DFT results

Cu2MgSe2 [P-3m1] by r²SCANh -> computed minimum direct band gap 1.73 eV, density 5.78 g/cm^3, decomposition energy ΔEd (compound minus competing phases) 37 meV per atom
K2Tl4C3O9 [#8] by DFT-HSE06 -> computed minimum direct band gap 4.38 eV
K2LiOsO6 [Imm2] by DFT-r2SCAN -> computed minimum direct band gap 1.18 eV
HfRb2Te3 [#36] by DFT-PBE -> computed minimum direct band gap 1.13 eV
Na2MgF4 [I4/mmm] by r²SCAN0 -> computed minimum direct band gap 9.76 eV, density 2.86 g/cm^3, decomposition energy ΔEd (compound minus competing phases) 60 meV per atom
AlGaCdTe4 [#82] by r²SCAN+rVV10 -> computed minimum direct band gap 1.24 eV
Cr2TlSbO6 [#148] by DFT-HSE06 -> computed minimum direct band gap 4.53 eV
TcCrLaSrO6 [#146] by DFT-r2SCAN -> computed minimum direct band gap 1.82 eV
MnTl3Br5 [#63] by r²SCAN+rVV10 -> computed minimum direct band gap 2.66 eV
GaKGe2S6 [#1] by DFT-HSE06 -> computed minimum direct band gap 3.82 eV
TlI3Cl6 [#148] by DFT-r2SCAN -> computed minimum direct band gap 1.44 eV
Na3PS4 [I-43m] by DFT-HSE06 -> computed minimum direct band gap 3.46 eV, density 2.20 g/cm^3, decomposition energy ΔEd (compound minus competing phases) 6 meV per atom; vs lab value: density 2.2 g/cm³ (cubic, approximate value); Na3PS4 (P-421c): band gap 4.05 eV (powder, UV-vis diffuse reflectance)
Li2Rb2SiO4 [#2] by DFT-HSE06 -> computed minimum direct band gap 5.82 eV
ZnKRbBr4 [#63] by DFT-r2SCAN -> computed minimum direct band gap 4.29 eV
PdCs2I3Cl [#38] by DFT-HSE06 -> computed minimum direct band gap 2.23 eV
Sn2RbF5 [#11] by DFT-HSE06 -> computed minimum direct band gap 4.29 eV
palmierite (K2PbS2O8) by DFT-HSE06 -> computed minimum direct band gap 6.19 eV, density 4.24 g/cm^3, decomposition energy ΔEd (compound minus competing phases) -10 meV per atom; vs lab value: density 4.33 g/cm³ (trigonal, directly measured density)
LiAsF6 [#148] by DFT-PBE -> computed minimum direct band gap 5.19 eV
KSbSe2 [C2/c] by DFT-HSE06 -> computed minimum direct band gap 1.80 eV
WN2 [#59] by DFT-HSE06 -> computed minimum direct band gap 1.05 eV
AgLiF4 [#140] by DFT-r2SCAN -> computed minimum direct band gap 1.59 eV
Ta3SBr7 [#8] by DFT-HSE06 -> computed minimum direct band gap 1.59 eV
Al2Cs3H5 [#38] by DFT-HSE06 -> computed minimum direct band gap 1.26 eV, density 2.79 g/cm^3, decomposition energy ΔEd (compound minus competing phases) 34 meV per atom
SrIF [P4/nmm] by DFT-HSE06 -> computed minimum direct band gap 5.49 eV